Computed values

Cs2CdP2O7 (space group Pnma) / r2SCAN with independent particles and HSE06's gap, at long wavelengths / IPA birefringence Δn(0) in the static limit: 0.009 / long-wavelength refractive index (IPA): 1.58
LiHf2N3 (space group Cmcm) / PBE / computed band gap E_g: 0.71 eV
HfTe3 (space group C2/m) / rev-vdW-DF2 / density: 7.70 g/cc / formation energy ΔE_cp relative to the most competing phases: 19 meV atom⁻¹ / electronic density of states at the Fermi level N(E_F): 0.33 per eV per atom
CsSn(CO3)F (space group P-6m2), wavelength: 1064 / at 1064 nm, PBE carried to HSE06's gap by Miller's rule / largest effective NLO coefficient among phase-matching directions at 1064 nm: 6.20 pm/V / NLO FOM d²/n³ (phase-matched, 1064 nm): 5.765 pm²/V² / powder SHG coefficient at 1064 nm: 6.14 pm/V / largest nonlinear optical coefficient d at 1064 nm with all waves polarised in the same direction: 8.90 pm/V
NaSnTeI (space group Pmm2) / r2SCAN+rVV10 / density: 5.04 g/cc / cohesive energy per atom: 2.99 eV atom⁻¹
Mg2In3Sb4Cl (space group I-4m2) / r2SCAN / electron effective mass m*: 0.05 m₀
fluorite-type SrF2 / DD-r2SCANH with spin-orbit coupling / computed band gap E_g: 12.38 eV
Zr3Zn (space group Pm-3m) / isotropic Eliashberg theory in PBEsol / superconducting critical temperature T_c from the isotropic Eliashberg equations: 1.0 K
Ba3O2Te (space group Immm) / r2SCAN / atomic volume: 28.8 Å³ per atom
NiPdInSb (space group P3m1) / r2SCAN / magnetic moment: 0.00 μ_B/atom
P3H12IBr2 (space group R-3c) / r2SCAN+rVV10 / magnetic moment: 0.00 μ_B/atom
Rb3SnP3S8 (space group Cmcm) / r2SCAN / atomic volume: 29.1 Å³ per atom
CuAu3S2 (space group R-3m) / HSE06 / computed E_g^dir: 2.70 eV
RbB2F7 (space group P1) / r2SCAN+rVV10 / atomic volume: 14.6 Å³ per atom
Li6NiZn2Ge3 (space group Imm2) / r2SCAN / plasma energy (minimum over polarisation directions): 4.29 eV / α_sol (flat surface): 47 % / Q_LSP (−ε′/ε″) at 555 nm: 0.00 / R(555 nm): 33 % / visible light transmittance of a film 10 nm thick: 46 % / variation of reflectance R with polarisation at 555 nm: 5 points
AlNCl4 (space group C2/m) / rev-vdW-DF2 / magnetic moment: 0.00 μ_B/atom
TmOBr (space group P4/nmm), temperature: 300 / r2SCAN+rVV10 / lattice thermal conductivity κ_L in the c direction at room temperature from the phonon BTE with the r2SCAN functional: 0.86 W/m·K
SrZn2As2 (space group P-3m1) / HSE06 / magnetic moment: 0.00 μ_B/atom
LiAlF4 (space group Cccm) / PBE0 / formation energy from the elements: -3.54 eV atom⁻¹
AlAsO4 (space group P3121) / r2SCAN+rVV10 / atomic volume: 13.3 Å³ per atom; vs lab value: volume 13.61 Å³/atom (173 K, diffraction)
ordered CsBr2.25Cl0.75 (space group Pm) / DD-r2SCANH with spin-orbit coupling / DD-r2SCANH minimum direct gap minus fundamental gap: 0.05 eV
CuSi2I3 (space group P-3m1) / HSE06+D3 / computed band gap E_g: 1.36 eV
LiSb3O8 (space group P21/c) / r2SCAN / electron density-of-states effective mass: 0.35 m₀ / smallest principal value of the conduction-band effective mass tensor: 0.32 m₀ / heaviest principal electron mass: 0.40 m₀ / interband spacing to the next-higher band at the electron band edge: 1.99 eV / density of states effective mass of holes m_dh: 1.67 m₀ / lowest hole effective mass in any crystal direction: 1.57 m₀
Li3Fe2O5 (space group C2/m) / r2SCAN / atomic volume: 8.5 Å³ per atom